tetragonal Cs2GeBr2F4 (space group I4/mmm)
functional: DD-RSH-CAM with spin-orbit coupling
computed band gap E_g: 7.3 eV

monoclinic NaSbSe2 (space group C2/c)
functional: r²SCAN
computed band gap E_g: 0.8 eV
experiment: NaSbSe2 (Fm-3m): band gap 1.3 eV (298 K, approximate)

CaTiOF4 (space group Pc)
functional: HSE06
computed band gap E_g: 5.7 eV

NaSb(CO3)2 (space group R-3)
functional: DD-r2SCANH with spin-orbit coupling
computed band gap E_g: 5.6 eV

cubic NaFr2AsI6 (space group Fm-3m)
functional: DD-RSH-CAM with spin-orbit coupling
computed band gap E_g: 2.9 eV

orthorhombic Cd2Pd2Sr (space group Pnma)
functional: r²SCAN
computed band gap E_g: 0.0 eV

hexagonal BiNa3 (space group P63/mmc)
functional: HSE06
computed band gap E_g: 0.2 eV
experiment: BiNa3 (monolayer (single triple layer), (001) oriented, P63/mmc): band gap 0.44 eV (monolayer, film, 5 K, scanning tunnelling spectroscopy)

tetragonal TlNa2 (space group I4/mmm)
functional: r²SCAN
computed band gap E_g: 0.0 eV

CdP2 (space group Pna21)
functional: HSE06
computed band gap E_g: 2.1 eV
experiment: CdP2 (phase not stated): band gap 2.02 eV

Na2ZnSiO4 (space group Pc)
functional: HSE06
computed band gap E_g: 5.1 eV

cubic InFeRh2 (space group Fm-3m)
functional: r²SCAN
computed band gap E_g: 0.0 eV

tetragonal Th2SrN2F4 (space group I4/mmm)
functional: HSE06
computed band gap E_g: 4.0 eV

orthorhombic LiK2BP2 (space group Immm)
functional: DD-RSH-CAM
computed band gap E_g: 1.9 eV

rhombohedral KICl2 (space group R-3m)
functional: HSE06
computed band gap E_g: 3.2 eV

rhombohedral CsICl2 (space group R-3m)
functional: G0W0 with spin-orbit coupling
computed band gap E_g: 4.7 eV

KSnGeH (space group P3m1)
functional: HSE06
computed band gap E_g: 1.0 eV

orthorhombic Pb6Sb6S17 (space group P21212)
functional: HSE06
computed band gap E_g: 1.6 eV

trigonal Nb3KS6 (space group P-3m1)
functional: r²SCAN
computed band gap E_g: 0.0 eV

Ta2N (space group Pnnm)
functional: r²SCAN
computed band gap E_g: 0.0 eV
experiment: Ta2N (hexagonal, P63/mmc): band gap 0 eV (metallic, no gap)

orthorhombic AuRb2BrF8 (space group Immm)
functional: G0W0 with spin-orbit coupling
computed band gap E_g: 6.3 eV

orthorhombic Lu2KF7 (space group Cmmm)
functional: HSE06
computed band gap E_g: 8.6 eV

monoclinic ScAgTl2Cl6 (space group C2/m)
functional: HSE06
computed band gap E_g: 4.5 eV

monoclinic CuNaCO3 (space group P21/m)
functional: HSE06
computed band gap E_g: 3.1 eV

orthorhombic ZrPbO3 (space group Amm2)
functional: HSE06
computed band gap E_g: 3.7 eV